Calculated properties

Compound, Symmetry, Case, Theory, Remark, Result, measured
TiSe (titanium monoselenide), P6₃/mmc, "(101̄0) facet, film thickness 8.7 Å", SevenNet-0 (machine-learned potential), -, surface energy 0.5 J/m2, -
YAs (yttrium arsenide), -, "(001) surface slab, thickness ≈ 12 Å, Sc substituted for the outermost Y", DFT-PBE, -, mean distance to the nearest neighbour 2.780 Å; height between the outermost atoms 8.727 Å; distance from a replaced site to the nearest atom of the rest of the film 2.668 Å, -
Cu₄N₄Sn, P4̄3m, -, DFT-PBE, -, lattice constant a 4.808 Å, -
alpha-quartz silica, P3₁21, -, DFT-PBEsol, -, theoretical smallest direct gap 6.398 eV, "SiO2 (P42/mnm): optical gap = 8.75 eV (single crystal, 290 K, optical absorption threshold)"
MgSeTe₂Zn₂, Imm2, "(100) facet, film thickness 6.4 Å", DFT-PBEsol, -, electron affinity 3.6 eV, -
CoFe₂, Fmmm, "(010) facet, film thickness 4.0 Å", AM05, -, net moment 2.4 μB/atom, -
Fe2TeSO8F2, C2, -, DFT-PBEsol, not the ground state, mean distance from S to its 4 nearest neighbours 1.488 Å, -
BN (boron nitride), Cmc2₁, "neutral hydrogen in an interstitial position, biaxially strained by +1.6% in the (112̄0) plane, cell of 32 atoms", HSE06@PBE, -, theoretical widest gap near the Fermi level 2.961 eV; theoretical gap between filled and empty levels 2.425 eV; net spin moment of the cell 1 μB; largest spin moment on one atom 0.153 μB, "undoped BN (phase not stated): band gap = 6.4 eV (300 K, indirect)"
As₂In₆P₃Sb, P3m1, "tellurium on the arsenic site (site 2 of 2), 1-in-6 replacement", SCAN, -, theoretical gap between filled and empty levels 0.000 eV, -
Sn2SSe, Pmc21, "sheet, 2 layers", PBE0@PBE, -, theoretical band gap 2.0 eV, -
gamma-indium monoselenide, R3m, -, PBE+D3(BJ), -, lattice constant a 4.039 Å; lattice constant c 24.90 Å, "a = 4 Å (rhombohedral, X-ray diffraction)"
Nb2C, Pnma, "(100) surface, 5.4 Å film", DFT (r2SCAN), -, density of states within about 0.2 eV of the Fermi level 0.930 states/eV per atom, -
GaIn₂S₃Se, P3m1, "two-dimensional crystal, thickness 1 layer", r2SCAN+D3(BJ), -, energy of formation -0.6 eV/atom, -
AuCuSn₂, Pnnm, -, MACE-MPA-0 (machine-learned potential), -, shear modulus (Hill average) 20.12 GPa; Young's modulus (Hill average) 55.33 GPa, -
MoO₃ (molybdenum trioxide), -, "phosphorus on the oxygen site (site 1 of 3) in a sheet, 4.17% P doping", DFT (LDA), doubtful, electron affinity 7.3 eV, -
AlGaN₃Sc, Imm2, "(010) facet, film thickness 4.3 Å", DFT-PBEsol, -, mean distance to the nearest neighbour 2.067 Å; distance between the film's outermost nuclei 2.308 Å; shortest distance between two atoms 2.026 Å, -
Ti2AlN, P63/mmc, "Pb substituting for Al, 1 in 8", DFT (r2SCAN), -, density of states within about 0.4 eV of the Fermi level 0.436 states/eV per atom, -
Ge₂NbSi₂W, Amm2, "(010) facet, film thickness 4.7 Å", DFT-PBEsol, -, density of states within about 0.2 eV of the Fermi level 0.956 states/eV per atom, -
Mo₃Se₂Te₆W, P3m1, "neutral molybdenum vacancy (site 1 of 3), cell size N_atoms = 36", r2SCAN+rVV10, -, mean outward shift of the defect site's first shell of neighbours 0.048 Å; largest shift of a host atom 0.257 Å, -
GeMgO₄Sn₂, -, two-dimensional crystal, DFT-PBEsol, -, energy of formation -1.4 eV/atom, -
Al₅P₃Sb₂, I4̄m2, -, DFT-PBEsol, -, transverse speed of sound in a polycrystal 3.343 km/s; elastic Debye temperature 386.1 K, -
IMoP, P6₃mc, -, PBE+D3(BJ), -, lattice constant a 3.335 Å; lattice constant c 12.39 Å; density 7.067 g/cm³; mean distance to the nearest neighbour 2.548 Å; mean spacing of the layers 6.193 Å, -
B₁₆LaLu₂Y, Pm, -, DFT-PBEsol, -, energy of formation -0.6 eV/atom, -
AlNi, -, "(110) surface slab, thickness ≈ 10 Å, Ti substituted for the outermost Al", DFT-PBE, -, work function 4.1 eV, -
GePd₆Si₂, P6̄2m, "(101̄0) facet, film thickness 17.0 Å", DFT (r2SCAN), -, density of states within about 0.2 eV of the Fermi level 0.209 states/eV per atom, -
rokühnite (Cl₂FeH₄O₂), -, -, DFT-PBE, -, lattice constant a 8.167 Å; lattice constant b 8.413 Å; lattice constant c 3.732 Å, "a = 7.352, b = 8.561, c = 3.637 Å (298 K, X-ray powder diffraction, on the paper's own axes)"
wurtzite InSb, P63mc, "(11-20) surface, 4.7 Å film", HSEsol, -, electron affinity 3.5 eV, InSb (F-43m): electron affinity = 4.59 eV
Co₄GeSi, P2₁/m, "(010) facet, film thickness 3.7 Å", SevenNet-l3i5 (machine-learned potential), -, surface energy 2.0 J/m2, -
chalcopyrite MgP₂Sn, -, -, DFT (r2SCAN), -, theoretical widest gap near the Fermi level 1.773 eV; theoretical gap between filled and empty levels 1.773 eV, -
As₄Mo₅, I4/m, "(110) facet, film thickness 13.5 Å", PET-OMat-S (machine-learned potential), -, surface energy 0.8 J/m2, -
Fe₂NiPt, Pmmm, -, WC, -, density of states within about 0.2 eV of the Fermi level 0.625 states/eV per atom; mean Fermi velocity 4.113 10⁵ m/s; spin polarisation near the Fermi level -36.95 %; largest spin moment on one atom 2.680 μB, -
NNbTa, P4/nmm, "(100) facet, film thickness 6.3 Å", DFT (r2SCAN), -, work function 3.6 eV, -